Simulation summary

## Cu16SnSi7O24 [Pm]
B3LYP results
calculated band-gap energy: 2.56 eV

## K2NaSbO4 [P2/c]
r2SCAN results
incompressibility: 69 GPa

## Cu2HgZn5Al2Te10(041) surface [No. 5]
r2SCAN+rVV10 results
surface energy: 0.49 J m⁻²

## InTeI [No. 14]
r2SCAN+rVV10 results
ρ_calc: 5.24 g/cm3
ΔE vs. competing phases: -27 meV/atom
cohesive energy per atom: 2.73 eV/atom
experiment: density = 5.07 g/cm³ (monoclinic, experimental density, not X-ray)

## NaScMgB3 [P-3m1]
r2SCAN+rVV10 results
E_form: -0.46 eV/atom

## ZrTiSi(112) surface [No. 139]
r2SCAN results
surface energy: 1.91 J m⁻²

## OsIrAl3 [No. 107]
r2SCAN results
ρ_calc: 11.24 g/cm3
ΔE vs. competing phases: 56 meV/atom
cohesive energy per atom: 5.95 eV/atom
D(E_F): 0.21 per eV per atom

## Mg2Ni2Ta2O9 [No. 60]
r2SCAN+U results
V/N: 10.7 Å³/atom

## Pb2O3 [P21/c], interstitial H
the study of a defect in DD-RSH-CAM (with r2SCAN+rVV10's lattice and size correction) results
ΔE_form(H_i, q = +1, E_F = E_VBM) from DD-RSH-CAM with a H2(g) reservoir: -2.40 eV

## Zr2AlGe2Sb [No. 63]
r2SCAN results
modulus of rigidity (G): 69 GPa
Young's modulus: 171 GPa

## RbSc4TiB8O2 [No. 166]
r2SCAN+rVV10 results
V/N: 10.8 Å³/atom

## Cs2NiO4 [No. 62]
r2SCAN results
V/N: 20.7 Å³/atom

## Sc3HfN [No. 194], interstitial He atom
r2SCAN results
single-atom helium binding energy in the host: -1.51 eV
volume change on inserting one He atom: 3.5 Å³
He-induced change in net cell magnetic moment (one atom added): 0.16 μ_B

## ScInB [No. 164]
r2SCAN results
E_form: -0.55 eV/atom

## Ti4Os5Ge(102) surface [No. 11]
r2SCAN results
surface energy: 2.99 J m⁻²

## YHf2ZrN5(130) surface [No. 63]
r2SCAN results
IP: 3.67 eV

## Ni3SnGe(0001) surface [No. 166]
RPBE results
remark: on (0001), next to Ni
dissociative adsorption barrier of gas-phase H2 (RPBE): 0.52 eV
DFT-RPBE transition state energy for dissociative chemisorption of H2: 0.52 eV
E_ads(dissociated H2, adjacent fragments, RPBE): -0.31 eV

## β-NbPd3(010) surface [No. 59]
r2SCAN results
surface energy: 1.83 J m⁻²

## Ni5Ta3O12 [No. 9]
r2SCAN+U results
ρ_calc: 7.95 g/cm3
ΔE vs. competing phases: 111 meV/atom

## orthorhombic LaGaO3 [No. 62]
HSE06 results
calculated band-gap energy: 5.45 eV
experiment: band gap = 4.4 eV

## BeZn2 [No. 123]
OFR2 results
ρ_calc: 5.78 g/cm3
D(E_F): 0.20 per eV per atom

## Ba2ZrTiO6 [No. 166]
HSE06 results
E_form: -3.31 eV/atom

## Rh6GeSiAs2 [Amm2]
PBEsol results
E_form: -0.56 eV/atom

## Mn12Al14Pb3 [No. 123]
r2SCAN results
incompressibility: 72 GPa